Simulation summary

PET-OMat-S (machine-learned potential) gives CeIrAl4Sn2 (space group P4/mmm, no. 123) a lowest Γ-point phonon frequency excluding acoustic modes (imaginary reported as negative) of -34.35 cm-1.
r²SCAN+rVV10 predicts that Fe3CoNi8 (space group Cmmm, no. 65) (+1% biaxial strain in the (001) plane) has a net spin moment of 1.4 Bohr magnetons per atom.
DFT-PBEsol gives Zn4SSe2Te (space group Pmm2, no. 25) (at 1 GPa) a unit cell dimension a of 3.998 Å, a b of 8.011 Å, a c-axis length of 5.616 Å, a theoretical density of 5.346 g/cc, a mean nearest-neighbour distance of 2.395 Å and a distance from selenium to the closest atom in its first coordination shell of 2.431 Å.
hybrid DFT (HSE06) predicts that MgHg2ZnTe4 (space group P-4m2, no. 115) has a bulk modulus B of 41 GPa.
DFT-PBEsol predicts that Cu2TeSe6 (space group P-31m, no. 162) (remark: doubtful) has an electronic density of states near the Fermi level (within about 0.2 eV) of 0.577 states/eV per atom.
hybrid DFT (HSE06) gives Sn4ZnSe2Te3 (space group R3m, no. 160) (on the lattice of Sn4CdSe2Te3) a calculated E_g of 0.5 eV.
DFT (r2SCAN) predicts that stannite silver zinc tin sulfide has a mean atomic volume of 23 Å³/atom.
DFT (LDA) predicts that FeCo8 (space group I4/mmm, no. 139) has a calculated E_g of 0.0 eV.
PBEsol+DMFT predicts that CaNiPt3S5O3 (space group Cm, no. 8) (remark: not the ground state) has a maximum long-time d-shell magnetic moment in the paramagnetic phase of 1.730 μB and a max. d-shell μ_inst of 1.814 μB.
r²SCAN+rVV10 gives CaPd2GeSi (space group P4/nmm) an electronic density of states near the Fermi level (within about 0.2 eV) of 0.424 states/eV per atom.
PET-OMat-S (machine-learned potential) predicts that Cu3MnSe2S2 (space group Cmm2, no. 35) has a lowest Γ-point phonon frequency excluding acoustic modes (imaginary reported as negative) of 65.16 cm-1.
DFT-PBEsol gives MnFe8Pt3Pd4 (space group P4mm) (on the lattice of MnFe8Co3Pd4) a bulk modulus B of 298 GPa.
DFT-PBEsol gives MgZn3Hf4N8 (space group C2, no. 5) a calculated E_g of 2.1 eV.
SCAN gives Mg3HgZnS5 (space group R3m, no. 160) (remark: doubtful: it includes the strain energy of another functional's geometry) an enthalpy of formation of -1.2 eV/atom.
OFR2 gives cubic perovskite barium plutonate a highest spin moment of any atom of 4.056 μB.
GW (G0W0@PBE) predicts that AlB5N6 (space group P3m1, no. 156) (at 3 GPa) has a calculated direct band gap of 6.259 eV.
SevenNet-l3i5 (machine-learned potential) gives V3Mn3Sb2 (space group R32, no. 155) (remark: without LO-TO splitting) a highest phonon wavenumber at q = 0 (without LO–TO splitting) of 254 cm-1.
DFT-PBEsol gives Ti2TaNbCo2Al10 (space group I4/mmm, no. 139) a C33 of 232.0 GPa, a C44 of 98.70 GPa, a ν_VRH of 0.247, a longitudinal sound speed in the polycrystalline material of 6.818 km/s, a v_t (polycrystal) of 3.950 km/s and a θ_D from the mean sound velocity of 531.4 K.
SevenNet-0 (machine-learned potential) gives HgCdSeTe (space group P3m1, no. 156) a bulk modulus B of 37 GPa.
DFT-PBEsol gives HfNbGe2 (space group P-6m2, no. 187) (at 5 GPa) a reflectance at 589 nm of 41.67 %, a real refractive index (589 nm) of 3.291, a real refractive index (193 nm) of 1.844 and an imaginary refractive index (193 nm) of 1.840.
hybrid DFT (HSE06) gives AgPbOBr (space group P4/nmm, no. 129) a calculated E_g of 1.2 eV.
DFT (r2SCAN) predicts that InGa4AlN6 (space group P3, no. 143) (-1.5% uniaxial strain along [0001]) has a photon energy at which the absorption coefficient reaches 10 μm⁻¹ of 3.817 eV, a reflectance at 589 nm of 17.93 %, a real refractive index (589 nm) of 2.469, an imaginary refractive index (589 nm) of 0.003, a real refractive index (193 nm) of 2.737 and an imaginary refractive index (193 nm) of 1.072.
PET-OMat-S (machine-learned potential) predicts that MnRu3 (space group Pmmn, no. 59) (-2.4% biaxial strain in the (001) plane) has a mean atomic volume of 13 Å³/atom.
EAM (force field) predicts that D019 MoCo3 (space group P63/mmc, no. 194) (-1% uniaxial strain along [1-100]) has a mean atomic volume of 13 Å³/atom. In experiments on unstrained MoCo3 (P63/mmc), the volume is 11.69 Å³/atom (diffraction).